First-principles data

When Ta₂MoS₆ in Cm, No. 8 is calculated with optB86b-vdW, the volume is 19 Å³ per atom. We ran r2SCAN on MgZr4N5 in C2/m and found that its volume is 12 Å³ per atom. We ran r2SCAN on MgZr₈ in C2/m, No. 12 and found that its volume is 23 Å³ per atom. We ran r2SCAN+U on FeVO₄·H₂O in P-1, No. 2 and found that its volume is 11 Å³ per atom. In experiments on FeVO4·H2O (P-1), the volume is 10.54 Å³/atom (diffraction). When Ta₂Mo in I4/mmm, No. 139 is calculated with r2SCAN, the volume is 17 Å³ per atom. We ran r2SCAN on MnCoP2 in Pmc21 and found that its volume is 12 Å³ per atom. When AgAlP2Se6 in C2 is calculated with r2SCAN+rVV10, the volume is 24 Å³ per atom. We ran r2SCAN+rVV10 on Ti2FeSi2 in C2/m and found that its volume is 14 Å³ per atom. When 3R-tantalum(IV) sulfide is calculated with vdW-DF-cx, the volume is 19 Å³ per atom. When TaS2 (Fmm2) is measured, the volume is 35.06 Å³/atom (diffraction). When Ti3Al in P63/mmc is calculated with r2SCAN, the volume is 17 Å³ per atom. As measured, it has a volume of 16.72 Å³/atom (300 K, diffraction). We ran r2SCAN on cubic ZIS and found that its volume is 22 Å³ per atom. In experiments on it, the volume is 21.21 Å³/atom (diffraction). We ran r2SCAN on Na2Pd6P in Fm-3m and found that its volume is 16 Å³ per atom. When Li₂FeW₂O₈ in P-1, No. 2 is calculated with r2SCAN+U, the volume is 11 Å³ per atom. We ran HSE06 on Hf₂ON₂ in P1, No. 1 and found that its volume is 13 Å³ per atom. We ran r2SCAN on CsPd₂O₃ in R-3m, No. 166 and found that its volume is 19 Å³ per atom. When Y₄ThN₅ in I4/m, No. 87 is calculated with r2SCAN, the volume is 15 Å³ per atom. When Dy₅Sb₂ in Cmcm, No. 63 is calculated with r2SCAN+rVV10, the volume is 28 Å³ per atom. When Sr₄ZrN₄ in P-1, No. 2 is calculated with r2SCAN, the volume is 20 Å³ per atom. We ran r2SCAN on Ba3Zn4 in Cmcm and found that its volume is 31 Å³ per atom. We ran r2SCAN on Y4Ti3O12 in P1 and found that its volume is 12 Å³ per atom. We ran rev-vdW-DF2 on Ta3Se in P4/nmm and found that its volume is 19 Å³ per atom. When CuSn₄S₈ in F-43m, No. 216 is calculated with r2SCAN, the volume is 22 Å³ per atom. When Nb₃Pd in Cmmm, No. 65 is calculated with r2SCAN, the volume is 17 Å³ per atom. When Y6TaO12 in R-3 is calculated with r2SCAN, the volume is 14 Å³ per atom.